Simulation summary

AgCuNiSn in Pmm2, -1.5% uniaxial strain along [001]
functional: DFT (PBE)
cell parameter a: 4.496 Å
unit-cell parameter b: 5.491 Å
unit-cell parameter c: 5.036 Å
crystal density: 9.318 g/cm^3
average nearest-neighbor distance: 2.686 Å
shortest Cu–neighbor distance in the first coordination shell: 2.703 Å

In2ClI in Amm2, +1.5% uniaxial strain along [010]
functional: rev-vdW-DF2
cell parameter a: 4.644 Å
unit-cell parameter b: 4.748 Å
unit-cell parameter c: 12.28 Å
crystal density: 4.810 g/cm^3
average nearest-neighbor distance: 3.012 Å
shortest I–neighbor distance in the first coordination shell: 3.198 Å

ZnSnO<sub>3</sub> (zinc metastannate) in R32, no. 155
functional: DFT (PBE)
cell parameter a: 5.346 Å
unit-cell parameter c: 14.42 Å
crystal density: 6.478 g/cm^3
average nearest-neighbor distance: 2.056 Å
shortest Zn–neighbor distance in the first coordination shell: 2.050 Å
longest Zn–X distance (X = first-shell neighbor): 2.050 Å

SnPd<sub>3</sub> in Pmmn, no. 59, -0.8% biaxial strain in the (100) plane
functional: DFT (PBEsol)
cell parameter a: 4.628 Å
unit-cell parameter b: 5.668 Å
unit-cell parameter c: 4.743 Å
crystal density: 11.69 g/cm^3
average nearest-neighbor distance: 2.752 Å
shortest Sn–neighbor distance in the first coordination shell: 2.751 Å

HfSnO4 in P-4m2
functional: DFT (PBEsol)
cell parameter a: 3.559 Å
unit-cell parameter c: 5.313 Å
crystal density: 8.911 g/cm^3
average nearest-neighbor distance: 2.036 Å
shortest O–neighbor distance in the first coordination shell: 2.026 Å
longest O–X distance (X = first-shell neighbor): 2.046 Å

MoGeSi in I4mm, no. 107, -0.75% uniaxial strain along [001]
functional: DFT (PBEsol)
cell parameter a: 3.250 Å
unit-cell parameter c: 7.953 Å
crystal density: 7.774 g/cm^3
average nearest-neighbor distance: 2.609 Å
shortest Mo–neighbor distance in the first coordination shell: 2.624 Å
longest Mo–X distance (X = first-shell neighbor): 2.710 Å

BaCu3Ga4 in P4/mmm
functional: DFT (PBE)
cell parameter a: 4.333 Å
unit-cell parameter c: 8.255 Å
crystal density: 6.501 g/cm^3
average nearest-neighbor distance: 2.669 Å

MoSi2-type AlAu<sub>2</sub> in I4/mmm, no. 139, at 4 GPa
functional: DFT (PBEsol)
cell parameter a: 3.297 Å
unit-cell parameter c: 8.684 Å
crystal density: 14.81 g/cm^3
average nearest-neighbor distance: 2.700 Å
shortest Al–neighbor distance in the first coordination shell: 2.700 Å
longest Al–X distance (X = first-shell neighbor): 3.297 Å

Sn<sub>2</sub>CuAu in P-6m2, no. 187, -1% uniaxial strain along [1-100]
functional: DFT (PBEsol)
cell parameter a: 4.204 Å
unit-cell parameter c: 10.53 Å
crystal density: 10.19 g/cm^3
average nearest-neighbor distance: 2.635 Å
shortest Au–neighbor distance in the first coordination shell: 2.620 Å
longest Au–X distance (X = first-shell neighbor): 2.848 Å

CrCS in Pmn2<sub>1</sub>, no. 31
functional: DFT (PBEsol)
cell parameter a: 2.890 Å
unit-cell parameter b: 5.223 Å
unit-cell parameter c: 4.273 Å
crystal density: 4.946 g/cm^3
average nearest-neighbor distance: 1.800 Å
shortest S–neighbor distance in the first coordination shell: 1.717 Å

SnZrPb<sub>2</sub>O<sub>6</sub> in R3m, no. 160
functional: DFT-LDA
cell parameter a: 5.775 Å
unit-cell parameter c: 14.35 Å
crystal density: 8.656 g/cm^3
average nearest-neighbor distance: 2.104 Å
shortest Pb–neighbor distance in the first coordination shell: 2.428 Å
longest Pb–X distance (X = first-shell neighbor): 2.465 Å

FeNi3B2 in Fmm2
functional: DFT (PBE)
cell parameter a: 4.223 Å
unit-cell parameter b: 7.126 Å
unit-cell parameter c: 7.069 Å
crystal density: 7.915 g/cm^3
average nearest-neighbor distance: 2.133 Å
shortest B–neighbor distance in the first coordination shell: 2.112 Å

mohite (dicopper tin trisulfide)
functional: DFT (PBEsol)
cell parameter a: 6.596 Å
unit-cell parameter b: 11.42 Å
unit-cell parameter c: 6.619 Å
crystal density: 4.839 g/cm^3
average nearest-neighbor distance: 2.295 Å
angle β between the conventional lattice vectors a and c: 109.7 °
measured: a = 6.653, b = 11.537, c = 6.665 Å (single crystal, single-crystal X-ray diffraction, on the paper's own axes), density = 4.708 g/cm³ (monoclinic, X-ray density)

InScY<sub>2</sub>N<sub>4</sub> in R3m, no. 160
functional: DFT (PBEsol)
cell parameter a: 3.352 Å
unit-cell parameter c: 32.23 Å
crystal density: 6.252 g/cm^3
average nearest-neighbor distance: 2.334 Å
shortest In–neighbor distance in the first coordination shell: 2.338 Å
longest In–X distance (X = first-shell neighbor): 2.367 Å

YMnSi in P4/nmm
functional: DFT (PBEsol)
cell parameter a: 3.879 Å
unit-cell parameter c: 7.063 Å
crystal density: 5.374 g/cm^3
average nearest-neighbor distance: 2.564 Å
measured: a = 3.97, c = 7.15 Å (powder)

NdV4Si12 in Im-3
functional: DFT (PBE)
cell parameter a: 8.485 Å

Zn4SSe2Te in I-4
functional: DFT (PBE)
cell parameter a: 5.780 Å
unit-cell parameter c: 11.53 Å
crystal density: 4.993 g/cm^3
average nearest-neighbor distance: 2.448 Å
shortest Te–neighbor distance in the first coordination shell: 2.626 Å
longest Te–X distance (X = first-shell neighbor): 2.626 Å

Re<sub>3</sub>B in Cmcm, no. 63
functional: DFT (PBE)
cell parameter a: 2.903 Å
unit-cell parameter b: 9.398 Å
unit-cell parameter c: 7.344 Å
crystal density: 18.88 g/cm^3
average nearest-neighbor distance: 2.233 Å
shortest Re–neighbor distance in the first coordination shell: 2.218 Å
measured: a = 2.89, b = 9.313, c = 7.258 Å (diffraction, on the paper's own axes), density = 19.4 g/cm³

Cu<sub>3</sub>Ir<sub>3</sub>Cr<sub>2</sub> in P-4m2, no. 115, at 15 GPa
functional: DFT (PBEsol)
cell parameter a: 3.624 Å
unit-cell parameter c: 7.314 Å
crystal density: 15.06 g/cm^3
average nearest-neighbor distance: 2.538 Å
⟨d<sub>NN</sub>⟩ (Cr site, 12-fold coordination): 2.571 Å

SnTeO<sub>4</sub> in Cmmm, no. 65
functional: DFT (PBEsol)
cell parameter a: 6.957 Å
unit-cell parameter b: 6.973 Å
unit-cell parameter c: 3.300 Å
crystal density: 6.437 g/cm^3
average nearest-neighbor distance: 2.098 Å
shortest Te–neighbor distance in the first coordination shell: 2.170 Å

Ta<sub>3</sub>LaO<sub>9</sub> in C2/m, no. 12, +1% uniaxial strain along [010]
functional: DFT (PBEsol)
cell parameter a: 16.57 Å
unit-cell parameter b: 5.596 Å
unit-cell parameter c: 9.646 Å
crystal density: 7.484 g/cm^3
average nearest-neighbor distance: 2.004 Å
shortest O–neighbor distance in the first coordination shell: 1.897 Å

spinel zinc ferrite in Fd-3m, no. 227, no spin
functional: DFT (PBEsol)
cell parameter a: 8.078 Å
crystal density: 6.074 g/cm^3
average nearest-neighbor distance: 1.920 Å
measured: ZnFe2O4 (franklinite, Fd-3m): density = 5.21 g/cm³; ZnFe2O4 (franklinite, spinel, Fd-3m): a = 8.43 Å

NbTaAsP in Imm2, no. 44, +2% uniaxial strain along [100]
functional: DFT (PBE)
cell parameter a: 3.443 Å
unit-cell parameter b: 3.408 Å
unit-cell parameter c: 11.53 Å
crystal density: 9.321 g/cm^3
average nearest-neighbor distance: 2.573 Å
shortest Ta–neighbor distance in the first coordination shell: 2.579 Å

HfZrO4 in P-4m2, +1.2% biaxial strain in the (001) plane
functional: DFT (PBEsol)
cell parameter a: 3.612 Å
unit-cell parameter c: 5.130 Å
crystal density: 8.280 g/cm^3
average nearest-neighbor distance: 2.078 Å
shortest O–neighbor distance in the first coordination shell: 2.073 Å
longest O–X distance (X = first-shell neighbor): 2.084 Å

ordered AlP<sub>0.375</sub>As<sub>0.625</sub> in Pm, no. 6, -1.2% uniaxial strain along [001]
functional: DFT (PBEsol)
cell parameter a: 6.880 Å
unit-cell parameter b: 3.967 Å
unit-cell parameter c: 12.98 Å
crystal density: 3.250 g/cm^3
average nearest-neighbor distance: 2.399 Å
shortest Al–neighbor distance in the first coordination shell: 2.356 Å

CoAg in P-6m2, -2% biaxial strain in the (11-20) plane
functional: DFT (PBEsol)
cell parameter a: 2.638 Å
unit-cell parameter c: 4.385 Å
crystal density: 10.27 g/cm^3
average nearest-neighbor distance: 2.638 Å
shortest Co–neighbor distance in the first coordination shell: 2.638 Å
longest Co–X distance (X = first-shell neighbor): 2.719 Å

GeSi<sub>3</sub>C<sub>3</sub>Sn in P3m1, no. 156
functional: rev-vdW-DF2
cell parameter a: 3.218 Å
unit-cell parameter c: 25.40 Å
crystal density: 4.544 g/cm^3
average nearest-neighbor distance: 2.002 Å
shortest Sn–neighbor distance in the first coordination shell: 2.052 Å
longest Sn–X distance (X = first-shell neighbor): 2.270 Å

Ti<sub>6</sub>SeS<sub>5</sub> in P-6m2, no. 187
functional: DFT (PBEsol)
cell parameter a: 3.231 Å
unit-cell parameter c: 19.42 Å
crystal density: 4.979 g/cm^3
average nearest-neighbor distance: 2.458 Å
shortest Ti–neighbor distance in the first coordination shell: 2.440 Å
longest Ti–X distance (X = first-shell neighbor): 2.560 Å

Y3In4AlN8 in C222, +4.5% uniaxial strain along [100]
functional: DFT (PBEsol)
cell parameter a: 6.937 Å
unit-cell parameter b: 9.049 Å
unit-cell parameter c: 6.661 Å
crystal density: 6.870 g/cm^3
average nearest-neighbor distance: 2.210 Å
shortest Al–neighbor distance in the first coordination shell: 2.044 Å

Zr<sub>2</sub>HfN<sub>3</sub> in P-3m1, no. 164
functional: DFT (PBE)
cell parameter a: 3.235 Å
unit-cell parameter c: 7.942 Å
crystal density: 9.299 g/cm^3
average nearest-neighbor distance: 2.273 Å

HfZr3C4 in C2/m, -1.5% biaxial strain in the (010) plane
functional: DFT (PBE)
cell parameter a: 10.84 Å
unit-cell parameter b: 3.347 Å
unit-cell parameter c: 5.663 Å
crystal density: 8.207 g/cm^3
average nearest-neighbor distance: 2.308 Å
shortest Zr–neighbor distance in the first coordination shell: 2.312 Å

W<sub>5</sub>ZrN<sub>6</sub> in P-31m, no. 162, +0.5% uniaxial strain along [1-100]
functional: DFT (PBE)
cell parameter a: 5.015 Å
unit-cell parameter c: 5.817 Å
crystal density: 14.39 g/cm^3
average nearest-neighbor distance: 2.195 Å
shortest W–neighbor distance in the first coordination shell: 2.178 Å
longest W–X distance (X = first-shell neighbor): 2.227 Å